Simulation summary

[BLYP] anatase hafnium(IV) oxide in #141: V/N = 15 Å³/atom; vs lab value: HfO2 (P21/c): volume = 11.53 Å³/atom (diffraction)
[DFT (PBE)] TaTiW2 in #47: V/N = 17 Å³/atom